Computed values

Crystal; Symmetry; Case; Functional; Remark; Result; experiment
W; Im-3m; (110) surface, 13.4 Å film; PW91; -; electronic DOS in a window of about ±0.2 eV centered on the Fermi energy 0.616 states/eV per atom; -
Al1 As2 In2 Sb1; Imm2; -; SevenNet-l3i5 (machine-learned potential); -; bulk modulus K 50 GPa; -
Ge4 Pb1 Si2 Sn1; I4̄; -; r2SCAN; -; average volume per atom 25 Å³/atom; -
MnP-type IrSi; -; -; PBE; -; average volume per atom 14 Å³/atom; volume = 13.99 Å³/atom (diffraction)
2H-WSSe; -; two-dimensional structure, number of layers: 2; r2SCAN+rVV10; doubtful; electron affinity 4.7 eV; -
Al2 Ga1 Sb3; P3m1; neutral antimony vacancy defect (VSb) (next to 4 Al), 24-site supercell, all Δμ = 0 relative to the elemental phases; PBE; -; formation energy E_f 3.2 eV; -
rock-salt HfC; Fm-3m; (001) surface, 16.3 Å film; PBEsol; -; E_vac − E_F 4.2 eV; HfC (Fm-3m): work function = 3.47 eV (298 K)
KO3Cl phase II; R3m; (11-20) surface, 5.7 Å film; HSE06@PBE; -; theoretical band gap 6.8 eV; bulk KO3Cl (P21/m): band gap = 8.0 eV (reflection and photoemission yield spectra)
Ag; -; substitutional silicon (SiAg), substitution level 1/27; PET-OMat-S (machine-learned potential); -; substitutional energy 0.6 eV; -
InGa3P3As; P1; neutral In interstitial, 32-atom cell; r2SCAN; -; maximum host-atom displacement 1.680 Å; -
PbSi5Ge3C3; Cm; -; r2SCAN; -; "electronic DOS in a window of about ±0.4 eV centered on the Fermi energy 0.140 states/eV per atom; ΔE_mix vs. Cm PbSi₅Ge₆ and Cm PbSi₅C₆ 291.7 meV atom⁻¹"; -
Zr4Co7Si6; Im-3m; neutral Zr vacancy, 34-atom cell; r2SCAN; -; electronic DOS in a window of about ±0.4 eV centered on the Fermi energy 0.441 states/eV per atom; -
In2 Se1 Te1; R3m; -; PET-OMAD-S+D3(BJ) (machine-learned potential); -; bulk modulus K 30 GPa; -
GeSb2Te4; R-3m; neutral Ge vacancy, 28-atom cell; PBEsol; -; electronic DOS in a window of about ±0.4 eV centered on the Fermi energy 0.450 states/eV per atom; -
NaSbTe2; P3m1; (11-20) surface, 13.0 Å film; r2SCAN; doubtful: the cells may differ in a second way, such as a distortion that only some of them made, so their differences needn't come from the stated change; electron affinity 4.4 eV; -
cubic perovskite BaSnO₃; -; substitutional lead on the barium site (PbBa), substitution level 1/7; PBE; doubtful: it includes the strain energy of another functional's geometry; substitutional energy 4.1 eV; -
Ru2 Ta1 V1; P4/mmm; -; rSCAN; doubtful: it includes the strain energy of another functional's geometry; E_f -0.3 eV per atom; -
Al3 As3 Bi2 Ga3 Sb1(0 1 0) surface; Cm; 12.8-Å-thick slab; PET-OMat-S (machine-learned potential); -; E_surf 0.4 J/m²; -
Ga2 La1 Ni1(1 0 0) surface; Cmmm; 10.7-Å-thick slab; PET-OMat-S (machine-learned potential); -; E_surf 1.0 J/m²; -
TaSi3C4; P3m1; -; MS2; doubtful; electronic DOS in a window of about ±0.4 eV centered on the Fermi energy 0.219 states/eV per atom; -
tetragonal GeO₂(1 0 0) surface; -; 4.4-Å-thick slab; PBEsol; -; ionisation energy 8.6 eV; -
Ag1 In2 Li1 Te4; I4̄; substitutional cadmium on the lithium site (CdLi), substitution level 1/4; PET-MAD-S 1.6+D3(BJ) (machine-learned potential); -; substitutional energy 1.2 eV; -
Al1 Cu1 O6 Ti2; R3; neutral copper vacancy defect (VCu), 40-site supercell, all Δμ = 0 relative to the elemental phases; PET-OMat-S+D3(BJ) (machine-learned potential); -; formation energy E_f -0.3 eV; -
Al1 In1 Sb2; P3m1; substitutional silicon on the aluminum site (SiAl), -1.2% biaxial strain in the (0001) plane, 1/9 doping; PET-MAD-S 1.6 (machine-learned potential); -; substitutional energy 1.2 eV; -
Cs2CdHgCl6; Fm-3m; -; HSE06@PBE; -; theoretical band gap 1.7 eV; -
Au2 Br5 I1 Rb2; P1; -; PBEsol; -; E_f -1.0 eV per atom; -
Mo1 S1 Se1; C2/m; -; HSE06@PBE; -; theoretical band gap 1.2 eV; Mo1 S1 Se1 (P3m1): optical gap = 1.78 eV (film, 1 layer, 0 K, photoluminescence of the neutral exciton)
Ge1 S1; -; substitutional arsenic on the sulfur site (AsS) in a sheet, substitution level 1/16; PBE; -; E_vac − E_F 4.7 eV; -
Co3 Ru1 Si4; R3; substitutional zinc on the cobalt site (ZnCo), substitution level 1/12; PBE; -; "lattice parameter a 6.412 Å; unit-cell parameter c 7.882 Å; average of the 13 shortest interatomic distances from the doping site 2.638 Å; relative variation of the volume per atom 1.086 %"; -
KCdSb; P4/nmm; (100) surface, 19.2 Å film; PBEsol; -; ionisation energy 3.3 eV; -
As4 Sc1 Th3; Pm3̄m; -; PET-MAD-S 1.6 (machine-learned potential); -; "Hill-averaged shear modulus G_H 55.75 GPa; VRH Young's modulus 139.1 GPa; highest Γ-point phonon frequency of the simulation cell 197.5 1/cm; ΔE_mix vs. Fm3̄m ThAs and Fm3̄m ScAs 58.83 meV atom⁻¹; Poisson's ratio ν_H in the Hill approximation 0.248; v_L (polycrystal) 4.464 km s⁻¹"; -
hcp Os(101̄0) surface; -; 14.2-Å-thick slab; rev-vdW-DF2; doubtful: it includes the strain energy of another functional's geometry; E_surf 4.1 J/m²; -